First-principles data

Calculations on Fe7PtPd6 in P4/mmm with PBE (remark: doubtful: it includes the strain energy of another functional's geometry) yield a formation energy of -0.1 eV/atom. With r2SCAN+D3(BJ), we obtain for InTe (indium telluride) in P-6m2, No. 187 a volume of 36 Å³/atom. Measurements on InTe (Fm-3m) find a volume of 29.22 Å³/atom (diffraction). With PBE, we obtain for SiO2 in Fd-3m, No. 227 (-2.4% uniaxial strain along [001]) a mean electron effective mass of 0.59 m_e. Experiment gives SiO2 (amorphous) an electron mass of 0.5 m_e (film, tunnelling effective mass, thermally grown thin oxide, Fowler-Nordheim tunnelling). With PBE, we obtain for rutile MoO2 (started as P21/c) a formation energy of -1.8 eV/atom. In the lab, it shows a formation enthalpy of -130 kcal/mol (tetragonal, TiO2 type, 298 K). With PBE, we obtain for NiCoAl2 in P4/mmm a density of states within about 0.2 eV of the Fermi level of 0.462 states/eV per atom, a mean Fermi velocity of 4.883 10⁵ m/s, a spin polarisation near the Fermi level of 19.28 % and a largest spin moment on one atom of 0.520 μB. Calculations on CdIn2S4 (cadmium indium sulfide) in Ama2, No. 40 with PBEsol yield an energy relative to the I-4 order of 18.41 meV/atom. With SevenNet-0 (machine-learned potential), we obtain for HCrO2 in Pnma a shear modulus (Hill average) of 62.90 GPa, a Young's modulus (Hill average) of 165.1 GPa, a Poisson's ratio (Hill average) of 0.313, a longitudinal speed of sound in a polycrystal of 7.495 km/s, a transverse speed of sound in a polycrystal of 3.912 km/s and an elastic Debye temperature of 636.4 K. Calculations on 1T-TiSe2 in P-3m1, No. 164 (-2% biaxial strain in the (0001) plane) with r2SCAN+D3(BJ) yield a volume of 21 Å³/atom. In experiments on unstrained TiSe2 (P-3m1), the volume is 21.80 Å³/atom (diffraction). Calculations on Pr2SnGe2 (praseodymium tin germanide) in P4/mbm, No. 127 with PBEsol yield a formation energy of -0.8 eV/atom. Calculations on AlTaO4 (aluminum tantalum oxide) in Pc, No. 7 with MS2 (remark: doubtful: it includes the strain energy of another functional's geometry) yield a formation energy of -3.1 eV/atom. Calculations on hexagonal close-packed Mo with PBE yield a density of states within about 0.2 eV of the Fermi level of 1.320 states/eV per atom and a mean Fermi velocity of 5.088 10⁵ m/s. With rev-vdW-DF2, we obtain for 2H-WS2 in P63/mmc an elastic constant C33 of 52.31 GPa, an elastic constant C44 of 17.48 GPa and a Poisson's ratio (Hill average) of 0.206. With HSE03, we obtain for GaAl2B3N6 in P3m1 (+3% shear strain between [11-20] and [1-100]) a calculated band gap of 4.6 eV. With PBE, we obtain for hexagonal close-packed Cd (-1% biaxial strain in the (0001) plane) a mean Fermi velocity of 12.74 10⁵ m/s, an energy relative to the unstrained cell of 2.569 meV/atom and a mean in-plane stress, positive in tension of -1.468 GPa. With PET-OMat-S (machine-learned potential), we obtain for Mg2Hg2TeSe3 in R3m, No. 160 an elastic constant C44 of 11.40 GPa, a Poisson's ratio (Hill average) of 0.348, a longitudinal speed of sound in a polycrystal of 3.220 km/s, a transverse speed of sound in a polycrystal of 1.555 km/s and an elastic Debye temperature of 166.4 K. With r2SCAN+D3(BJ), we obtain for Ga2PAs in Pm (Pm order with 56% unlike pairs) (remark: doubtful: it includes the strain energy of another functional's geometry) a formation energy of -0.5 eV/atom.